Compound & Space group & System & observed & Functional & Remark & Formation energy [eV/atom] \\
\hline
RhFe7 & Fm-3m & - & - & LDA & doubtful: it includes the strain energy of another functional's geometry & 0.3 \\
YSiTe3 & P-31m & - & - & MACE-MPA-0+D3(BJ) (machine-learned potential) & - & -0.7 \\
chromium diarsenide & Pnnm & - & - & OFR2 & not the ground state; doubtful & -0.2 \\
LiZn₂ScO₄ & Ama2 & - & - & r2SCAN & - & -2.4 \\
Ba₄AsBr₅ & Immm & - & - & PBEsol & - & -2.1 \\
CuO & C2/m & - & CuO (monoclinic, C2/c): formation enthalpy = -0.8152 eV/atom & MACE-MPA-0 (machine-learned potential) & - & -0.6 \\
CdGeMg₂O₄ & Pmm2 & - & - & rev-vdW-DF2 & - & -1.7 \\
Zr₅As₄ & P6₃/mcm & - & - & optB88-vdW & doubtful: it includes the strain energy of another functional's geometry & -1.0 \\
Ag₂BiGaSe₄ & P1 & P1-type ordering & - & MS-PBEl & doubtful: it includes the strain energy of another functional's geometry & -0.2 \\
MnFe₃ & P2/m & - & - & r2SCAN & doubtful: it includes the strain energy of another functional's geometry & 0.2 \\
FeRh₃Ni₃ & I4mm & - & - & LDA & - & 0.0 \\
Hf6CuAuAl4 & I4/mmm & - & - & optB88-vdW & doubtful: it includes the strain energy of another functional's geometry & -0.4 \\
monoclinic dicopper tin trisulfide & - & - & formation enthalpy = -263.8 kJ/mol (powder, measured enthalpy of 2CuS + SnS reaction) & N12 & doubtful: it includes the strain energy of another functional's geometry & -0.3 \\
Cu6Se & R-3m & - & - & PBEsol & - & 0.1 \\
Sr₂Ti₃O₈ & C2/m & - & - & RPA@r²SCAN & - & -3.3 \\
H2InCl5 & P1 & - & - & PBEsol+D3(BJ) & doubtful: it includes the strain energy of another functional's geometry & -0.8 \\
ZrTiCu & Cmmm & - & - & PET-OMat-S (machine-learned potential) & - & -0.1 \\
Sn₆NO & R3̄ & - & - & r²SCAN+rVV10 & doubtful: it includes the strain energy of another functional's geometry & 0.2 \\
Li2ZrBr6 & P-31m & - & - & MACE-MPA-0+D3(BJ) (machine-learned potential) & - & -1.8 \\
NbWMoCo5 & Amm2 & - & - & PET-OMat-S (machine-learned potential) & - & 0.0 \\
Ge₃SbO₄F₃ & R3 & - & - & r2SCAN & doubtful: it includes the strain energy of another functional's geometry & -1.6 \\
ZrTiNi₂Si₂ & R3m & - & - & OFR2 & - & -0.8 \\
IrCo₁₂Ga₃ & P4/mmm & - & - & PBEsol & - & 0.0 \\
Os₄IrCoSi₂ & P4̄m2 & - & - & HSE06 & doubtful: it includes the strain energy of another functional's geometry & 0.1 \\